Computed values

In experiments on Mo (Im-3m), the bulk modulus is 273 GPa (bcc). BLYP gives molybdenum a bulk modulus B of 236 GPa.
In experiments on ScAlO3 (Pnma), the bulk modulus is 218 GPa (orthorhombic perovskite, 298 K). PET-OMAD, Reuss's bound at 300 K, on a structure that the potential relaxed and DFT didn't predicts that scandium orthoaluminate perovskite has a bulk modulus B of 199 GPa.
r²SCAN+D4 predicts that PbBrF [P4/nmm] has a bulk modulus B of 45 GPa.
r²SCAN+D3 predicts that cubic barium zirconium oxide has a bulk modulus B of 167 GPa.
vdW-DF2 gives chalcopyrite zinc germanium diarsenide a bulk modulus B of 46 GPa.
Experiment gives Ca (Fm-3m) a bulk modulus of 18.4 GPa (0 K). PBEsol, Reuss's bound at 300 K, on the crystal relaxed again in that predicts that fcc Ca [Fm-3m] has a bulk modulus B of 17 GPa.
Experiment gives ZnAl2O4 (Fd-3m) a bulk modulus of 201.7 GPa (normal spinel, high-pressure powder X-ray diffraction). PBEsol, Reuss's bound at 300 K, on the crystal relaxed again in that gives zinc aluminate spinel a bulk modulus B of 194 GPa.
In experiments on VNaSi2O6 (C2/c), the bulk modulus is 114.7 GPa (single crystal, single-crystal XRD in diamond-anvil cell to 11 GPa). MS2 predicts that natalyite (VNaSi₂O₆) has a bulk modulus B of 126 GPa.